| formula | space group | case | functional | mean atomic volume [Å3/atom] | experiment |
|---|---|---|---|---|---|
| intermetallic AlRh₂Ni | P4/mmm | - | rVV10 | 13.3 | - |
| SrMg₂N₂ (strontium magnesium nitride) | P3̄m1 | - | LDA | 13.7 | - |
| zirconium dialuminide | P6/mmm | -4.5% [11̄00] uniaxial strain | r2SCAN | 17.6 | - |
| intermetallic RhPt₅ | C2/m | - | HSE03 | 14.9 | - |
| HgTe | P42/mnm | +0.5% biaxial strain in the (001) plane | HSE06 | 37.7 | unstrained HgTe (F-43m): volume = 33.85 Å³/atom (diffraction) |
| intermetallic TaRuPtNi | Pmmm | - | PBEsol | 13.9 | - |
| Li₂Tl₂SSe₃ | C2 | - | optB88-vdW | 27.0 | - |
| Cu3N | Pm-3m | -1.5% uniaxial strain along [111] | OFR2 | 13.5 | unstrained Cu3N (Pm-3m): volume = 13.87 Å³/atom (diffraction) |